| formula | space group | measured | method | calculated minimum vertical band gap in the presence of SOC [eV] |
|---|---|---|---|---|
| Tl2TeCl6 | Fm-3m | - | r2SCAN+rVV10 | 2.73 |
| orthorhombic Ta3O7F | Cmmm | - | r2SCAN meta-GGA | 2.51 |
| triclinic CsSnSe3 | P-1 | - | r2SCAN+rVV10 | 1.56 |
| AgBiZrS4 | Imma | - | r2SCAN meta-GGA | 1.00 |
| trigonal MgPtTeO6 | P-31c | - | r2SCAN meta-GGA | 2.69 |
| orthorhombic BaYCuTe3 | Cmcm | - | r2SCAN+rVV10 | 0.92 |
| cubic Zr3SnO8 | P-43m | - | r2SCAN meta-GGA | 4.68 |
| orthorhombic LaMg2TaN4 | Pmn2_1 | - | r2SCAN meta-GGA | 3.03 |
| orthorhombic BaBiO2Cl | Cmcm | band gap = 3.71 eV (powder, UV-vis diffuse reflectance) | r2SCAN meta-GGA | 3.41 |
| orthorhombic SbN2F5 | Immm | - | r2SCAN+rVV10 | 5.22 |
| tetragonal PbZrO4 | I4_1md | - | r2SCAN meta-GGA | 1.34 |
| monoclinic SnSbBS4 | P2_1 | - | r2SCAN+rVV10 | 1.95 |
| pyrargyrite (silver thioantimonite) | R3c | - | r2SCAN meta-GGA | 1.62 |
| YbI2 | P-3m1 | - | r2SCAN+rVV10 | 0.36 |
| orthorhombic thallium pentaphosphide (TlP5) | Pmc2_1 | - | r2SCAN meta-GGA | 1.45 |
| orthorhombic Na2PtSe2 | Cmc2_1 | - | r2SCAN meta-GGA | 1.52 |
| 6H-perovskite Ba3MgSb2O9 | - | - | r2SCAN meta-GGA | 3.81 |
| BiCdO2Cl | P21/m | - | r2SCAN+rVV10 | 3.49 |
| cubic Bi2Pd2O7 | Fd-3m | - | r2SCAN meta-GGA | 0.56 |
| marcasite-type osmium ditelluride | - | - | r2SCAN meta-GGA | 1.25 |
| laurionite-type strontium hydroxide iodide | - | - | r2SCAN meta-GGA | 4.36 |
| rhombohedral AuInS2 | R-3m | - | r2SCAN meta-GGA | 1.37 |
| trigonal HfSeS | P3m1 | - | r2SCAN+rVV10 | 1.74 |
| monoclinic NaGeTaO5 | C2/c | - | r2SCAN meta-GGA | 4.03 |